Simulation summary

We ran r2SCAN+rVV10 on C16H12BrN [C2] and found that its formation energy is 0.1 eV per atom. When KH3F4 [R-3c] is calculated with r2SCAN meta-GGA, the formation energy is -2.1 eV per atom. Measurements on it find a formation enthalpy of -1577 kJ/mol (298.15 K, National Bureau of Standards evaluated thermochemical data). When Ba6Rh2AsBr3 [C2/m] is calculated with r2SCAN+rVV10, the formation energy is -1.4 eV per atom. When Sc2WIr5B2 [P4/mbm] is calculated with r2SCAN meta-GGA, the formation energy is -0.7 eV per atom. When BiBr11 [P-1] is calculated with r2SCAN+rVV10, the formation energy is -0.2 eV per atom. We ran r2SCAN meta-GGA on As2 Mg1 Ni2 [C2/m, #12] and found that its formation energy is -0.3 eV per atom. When Ba1 Mg30 Mn1 O32 [P4/mmm, #123] is calculated with r2SCAN+U, the formation energy is -2.9 eV per atom. When In1 Po2 Rb1 [I4/mcm, #140] is calculated with r2SCAN+rVV10, the formation energy is -0.7 eV per atom. When Cu1 Mg6 Zn1 [I4/mmm, #139] is calculated with r2SCAN meta-GGA, the formation energy is 0.0 eV per atom. We ran r2SCAN meta-GGA on As2 Ba1 Cs3 O8 [C2/m, #12] and found that its formation energy is -1.9 eV per atom. When Cu2 In2 O5 [P2/c, #13] is calculated with r2SCAN+U, the formation energy is -1.4 eV per atom. When Nb1 Ni2 Ti2 Zn2 [R3̄m, #166] is calculated with r2SCAN meta-GGA, the formation energy is -0.2 eV per atom. We ran r2SCAN meta-GGA on SrMnCuGe2 [I-4m2] and found that its formation energy is -0.5 eV per atom. We ran r2SCAN meta-GGA on Br1 Cs1 F2 Pb1 [Cmcm, #63] and found that its formation energy is -2.3 eV per atom. We ran r2SCAN meta-GGA on Sr3Pd7Al2 [R-3m] and found that its formation energy is -0.8 eV per atom. We ran r2SCAN meta-GGA on CsLaCdO3 [P21/m] and found that its formation energy is -2.2 eV per atom.